Computed values

At the DFT-LDA level, orthorhombic BaAu (Pnma, no. 62) (-0.75% uniaxial strain parallel to [010]) shows a volume of 31 Å³/atom. When unstrained BaAu (Pnma) is measured, the volume is 32.83 Å³/atom (diffraction).
According to r²SCAN, orthorhombic RhPt2AlGa (Cmmm, no. 65) has a volume of 15 Å³/atom.